DFT results

A (10-14) slab of rhombohedral CaGa2As2 in R-3m was studied in r2SCAN, where its ionization potential (IP) equals 3.44 eV. Within r2SCAN+rVV10, the (10-1) surface of Ba2Cu2HfSe5 in C2/m is found to have an ionization potential (IP) of 4.70 eV. A (011) slab of monoclinic ordered Ba0.5Ca1.5PbO4 in Pm was studied in r2SCAN, where its surface energy γ equals 0.96 J/m². Within r2SCAN, Zr2Ni3Ga5 in Ibam (remark: the magnetic order is undecided) is found to have a maximum on-site magnetic moment of 0.22 μ_B, a saturation magnetic polarisation Js of 0.02 T, a spin polarization ratio at the Fermi energy (absolute value) of 14 % and an energy advantage of parallel spin alignment over the best alternative arrangement of 0.0 meV per magnetic atom. Within r2SCAN, ScZr16Si7 in I422 is found to have a B0 of 120 GPa. A (10-11) slab of trigonal SrPbLa8Si6O26 in P3 was studied in r2SCAN, where its surface energy γ equals 1.14 J/m². GdSI in Pmmn was studied in r2SCAN+rVV10, where its E_form equals -2.03 eV per atom. Within HSEsol, triclinic Cs8Sm7GaGe8Se32 in P1 is found to have a ρ of 5.07 g/cm^3 and a signed distance to the hull of all other phases (positive above) of 19 meV per atom. The neutral nitrogen vacancy (VN) in tetragonal EuInN in P4/nmm (in the nitrogen-rich limit) was studied in r2SCAN, where its E_f equals 1.39 eV. Within HSE06, trigonal BaBAsO5 in P3121 is found to have a calculated VBM–CBM gap of 5.82 eV. Within r2SCAN+rVV10, tetragonal K2C2 in I41/acd is found to have a V/N of 25.8 Å³ per atom. In the lab, it shows a volume of 26.00 Å³/atom (diffraction). orthorhombic LaY2Ir in Pnma was studied in r2SCAN, where its V/N equals 28.8 Å³ per atom.